With rVV10, we obtain for tetragonal SeZn (P4/nmm, No. 129) a mean atomic volume of 23.0 Å^3/atom. In experiments on SeZn (F-43m), the volume is 22.55 Å³/atom (diffraction).
With PET-MAD-S 1.6 (machine-learned potential), we obtain for Sc substituting for Ta in TiTaMo2 (P4/mmm) (1 in 8) a substitutional energy of 1.32 eV.